Calculated properties

We ran DFT (r2SCAN) on Zr3Rh7Si4 (space group C2/m) and found that its average volume per atom is 15.1 Å3/atom.

When Pd2HfAl (space group P6_3/mmc) is calculated with DFT (r2SCAN), the average volume per atom is 16.8 Å3/atom.

When YCu2Al2 (space group I4/mmm) is calculated with DFT (r2SCAN), the average volume per atom is 17.1 Å3/atom.

When LiSr3PtO6 (space group R-3c) is calculated with DFT (r2SCAN), the average volume per atom is 13.6 Å3/atom.

When Mg14ZnFeO16 (space group P4/mmm) is calculated with r2SCAN+U, the average volume per atom is 9.4 Å3/atom.

When Cs2PdNp3O12 (space group R-3m) is calculated with DFT (r2SCAN), the average volume per atom is 17.4 Å3/atom.

We ran r2SCAN+U on Mn3O4F2 (space group C2/m) and found that its average volume per atom is 10.2 Å3/atom.

When Nb4W5 (space group I4/mmm) is calculated with DFT (r2SCAN), the average volume per atom is 16.7 Å3/atom.

When MoFe11C4 (space group P1) is calculated with DFT (r2SCAN), the average volume per atom is 10.0 Å3/atom.

We ran DFT (r2SCAN) on Y3Mg3Zn2Ga (space group P-62m) and found that its average volume per atom is 22.7 Å3/atom.

We ran DFT (r2SCAN) on Ra2LaNbO6 (space group C2/m) and found that its average volume per atom is 16.8 Å3/atom.

When Na3CePa2Te6 (space group C2/m) is calculated with r2SCAN+rVV10, the average volume per atom is 32.2 Å3/atom.

We ran DFT (r2SCAN) on BaCuGe (space group P-6m2) and found that its average volume per atom is 26.0 Å3/atom.

We ran DFT (r2SCAN) on SrInAl (space group Ima2) and found that its average volume per atom is 27.4 Å3/atom.

We ran DFT (r2SCAN) on Sc3RhGaAl2Sn2 (space group Amm2) and found that its average volume per atom is 19.4 Å3/atom.

When K2CeNp2S6 (space group C2/m) is calculated with r2SCAN+rVV10, the average volume per atom is 29.0 Å3/atom.

When Ba2Ag3Al (space group Fmmm) is calculated with DFT (r2SCAN), the average volume per atom is 30.3 Å3/atom.

When Fe3AuN (space group Pm-3m) is calculated with DFT (r2SCAN), the average volume per atom is 11.7 Å3/atom.

When Ti2FePd (space group P4/mmm) is calculated with DFT (r2SCAN), the average volume per atom is 14.6 Å3/atom.

We ran DFT (r2SCAN) on Ba2Au6GaAl (space group C2/m) and found that its average volume per atom is 24.6 Å3/atom.

As measured, C18H10Cl2 (P-1) has a volume of 10.80 Å³/atom (293 K, diffraction). When C18H10Cl2 (space group P-1) is calculated with r2SCAN+rVV10, the average volume per atom is 10.2 Å3/atom.

When ZrTi2Ni2Pd2As4 (space group Pm) is calculated with DFT (r2SCAN), the average volume per atom is 16.1 Å3/atom.

We ran DFT (r2SCAN) on La2Ir9B6 (space group P6/mmm) and found that its average volume per atom is 14.2 Å3/atom.

We ran DFT (r2SCAN) on Sr3Pt2Au (space group Cmmm) and found that its average volume per atom is 25.5 Å3/atom.